First-principles data

SevenNet-l3i5 (machine-learned potential) gives the (11-20) surface of CdGeN2 (R3m) (6.7 Å film) a surface energy per unit area of 0.57 J/m². DFT-PBE predicts that the (10-10) surface of ZnGeN2 (R-3m) (3.5 Å film) has a surface energy per unit area of 1.28 J/m². DFT (r2SCAN) predicts that substitutional F on the O site (next to 2 Ru) in RuHfBa2O6 (P4/mmm, No. 123) (16.7% F substitution) (remark: not the ground state) has a near-Fermi-level density of states (DOS, window half-width ≈ 0.4 eV) of 0.198 states/eV per atom. DFT-PBEsol gives the (100) face of Co2GeSi (P2_1, No. 4) (9.1 Å thick) a theoretical band gap of 0.00 eV. hybrid DFT (HSE06) predicts that substitutional C on the N site (site 3 of 4) in Ga3InN4 (P3m1, No. 156) (25% C substitution) (remark: doubtful: the step to a band edge, which was taken from another method's bands, may not hold here) has a theoretical gap between the highest occupied and lowest unoccupied levels of 0.000 eV. PBE+D3(BJ) gives a 2D form of SbOBr (P4/nmm, No. 129) (2L) a cleaving energy of 0.31 J/m². MACE-MPA-0 (machine-learned potential) gives Cd3MgO4 (Pm-3m, No. 221) (remark: doubtful: the cell and its end members may not have kept one structure) an enthalpy of mixing ΔH_mix from the Fm-3m end members MgO and CdO of 85.46 meV per atom. RPBE gives the (110) face of Co4Rh (I4/m, No. 87) (7.9 Å thick) a magnetic moment of 1.58 μB per atom. DFT-PBEsol gives the (10-10) face of Al3Cu2Ni (P-3m1, No. 164) (14.3 Å thick) a work function φ of 4.56 eV. DFT (r2SCAN) predicts that the (100) surface of Hf3Si2 (P4/mbm) (10.5 Å film) has a near-Fermi-level density of states (DOS, window half-width ≈ 0.2 eV) of 0.750 states/eV per atom. PBE0@PBE gives M'-YTaO4 (P2/c) a theoretical band gap of 6.67 eV. Experiment gives it an optical gap of 5.1 eV (at an unstated temperature, from absorption and luminescence, on a powder). PBE+D3(BJ) predicts that substitutional Ge on the Ga site in GaNO4 (I-4, No. 82) (1/4 substitution) has a cell spin magnetic moment of 1 μ_B and a max. atomic spin moment m_s of 0.469 μ_B.